Simulation summary

Pt₂Si₃C₃Sn₂ (P3m1), biaxially strained by +2.4% in the (112̄0) plane / rVV10 / cell volume per atom 15.9 Å³/atom
LaTi₃Si₄ (Pm), biaxially strained by -1.2% in the (010) plane / r2SCAN meta-GGA / first-shell Si bond distance (max.) 3.197 Å / strain along the (010) plane normal 0.845 %
wurtzite CdS (P6₃mc), +1.5% equibiaxial strain in (0001), other strain components zero / DFT (PBEsol) (remark: doubtful) / relative permittivity ε_r (electronic contribution, averaged over directions) 6.518 / polarization-averaged long-wavelength refractive index 2.553 [lab value: unstrained CdS (P63mc): electronic permittivity = 5.32; unstrained CdS (wurtzite, P63mc): refractive index = 2.506 (at 589 nm, 293 K)]
half-Heusler TaFeSb / HSE03 / calculated E_g (direct) 2.190 eV
ZrSe₂ (P3̄m1) / PBE+D3(BJ) / cell volume per atom 24.3 Å³/atom
LaYAl₂O₆ (I4̄2m) / r2SCAN+rVV10 / calculated electronic band gap 4.16 eV
Sc₃InN₄ (Pm3̄m) / DFT (PBEsol) / polycrystalline Poisson's ratio ν (Hill average) 0.217 / v_L (polycrystal) 8.528 km s⁻¹ / isotropic aggregate V_S 5.129 km s⁻¹ / Debye temperature from elastic constants 745.7 K
TlInS₂-III (P6₃/mmc), biaxially strained by -1% in the (112̄0) plane / MACE-MPA-0 (machine-learned potential) / cell volume per atom 24.4 Å³/atom [lab value: unstrained TlInS2 (P63/mmc): volume = 23.63 Å³/atom (diffraction)]
Na₂Ta₂O₃S₃ (R3) / r2SCAN meta-GGA / calculated electronic band gap 1.46 eV
GeGa₂S₄ (R3̄m), at 4 GPa / rev-vdW-DF2 / density of states N(E) averaged over approximately E_F ± 0.2 eV 0.148 states/eV per atom
Ti3AlN (Pm-3m) / PBEsol+U / minimum optical phonon frequency ω_min at the Γ point (imaginary modes negative) 166.3 cm^-1
Mn4In3Al2O14 (P321) / r2SCAN meta-GGA / magnetic moment per atom 0.65 μ_B/atom
H₂FeO₂, 2D sheet / r2SCAN meta-GGA / ionisation energy 1.26 eV
ceria (CeO2) (Fm-3m) / vdW-DF-cx+U / calculated electronic band gap 2.31 eV [lab value: band gap = 3.2 eV (cubic)]
KHg (P1̄), biaxially strained by -1.5% in the (001) plane / DFT (PBEsol) / cell volume per atom 35.2 Å³/atom [lab value: unstrained KHg (P-1): volume = 36.73 Å³/atom (diffraction)]
Ga₂AsN₃ (R3) / PET-MAD-S 1.6 (machine-learned potential) / cell volume per atom 12.5 Å³/atom
HfZrTi₂O₈ (Imm2) / r2SCANh / calculated E_g (direct) 3.856 eV
Ru₂IrCo (P3m1), biaxially strained by -1% in the (0001) plane / DFT (PBE) / cell volume per atom 13.2 Å³/atom
ringwoodite (Mg₂SiO₄), uniaxial strain ε = +1% along [001] / DFT (PBEsol) / cell volume per atom 9.5 Å³/atom [lab value: unstrained Mg2SiO4 (Fd-3m): volume = 9.36 Å³/atom (diffraction)]
FePdB₂ (Amm2), biaxially strained by +1.2% in the (001) plane / PET-OMat-S (machine-learned potential) / total energy per atom referenced to zero strain 2.038 meV atom⁻¹ / mean in-plane stress σ_∥ (positive = tensile) 2.775 GPa
CuAu-I ordered InGaAs2 (P-4m2), -1.5% biaxial strain in the (001) plane / revPBE / cell volume per atom 26.8 Å³/atom
Sr₃HfNb₂O₉ (Cmmm), at 2 GPa / DFT-LDA / cell volume per atom 12.8 Å³/atom
CoAu2Cu3 (P2/m), +1% biaxial strain in the (001) plane, other dimensions held / EAM (force field) / total energy per atom referenced to zero strain 2.403 meV atom⁻¹ / mean in-plane stress σ_∥ (positive = tensile) 2.788 GPa
TiMoN₂ (P3̄m1) / DFT (PBE) / density of states N(E) averaged over approximately E_F ± 0.2 eV 0.295 states/eV per atom / avg. Fermi velocity v_F 3.591 10⁵ m/s
TiZrC2 (P4/mmm) / MACE-MPA-0 (machine-learned potential) / stiffness matrix element C44 165.7 GPa / polycrystalline Poisson's ratio ν (Hill average) 0.206 / v_L (polycrystal) 9.055 km s⁻¹ / isotropic aggregate V_S 5.510 km s⁻¹ / Debye temperature from elastic constants 793.3 K
Ag₂HgSiO₄ (Pc) / DFT-LDA (remark: doubtful: it includes the strain energy of another functional's geometry) / E_f -1.34 eV per atom
PbSi₃Ge₄ (P3m1), biaxially strained by -1.5% in the (0001) plane / DFT (PBEsol) / strain along the (0001) plane normal 0.884 %
SrAl₂HfO₆ (I4̄2m) / HSE06@PBE / calculated electronic band gap 5.06 eV
LiCdPO₄ (I4̄), biaxially strained by -0.8% in the (110) plane / DFT (PBE) / cell volume per atom 13.7 Å³/atom [lab value: unstrained LiCdPO4 (Pna21): volume = 11.54 Å³/atom (diffraction)]
GaAlNP (P3m1), biaxially strained by -2% in the (101̄0) plane / PET-OMAD-S (machine-learned potential) / cell volume per atom 15.1 Å³/atom
YPb2BiO6 (Fm-3m) / DFT-LDA / calculated electronic band gap 1.88 eV
GeSb₂Te₄ (I4̄m2) / DFT (PBE) / crystallographic density D_x 6.095 g/cc / nearest-neighbor distance averaged over all atoms 3.021 Å / cell length a 6.101 Å / unit cell dimension c 12.10 Å / mean Sb-site bond distance (CN = 6) 3.058 Å [lab value: GeSb2Te4 (stable, layered, R-3m): density = 6.467 g/cm³ (calculated from lattice parameters)]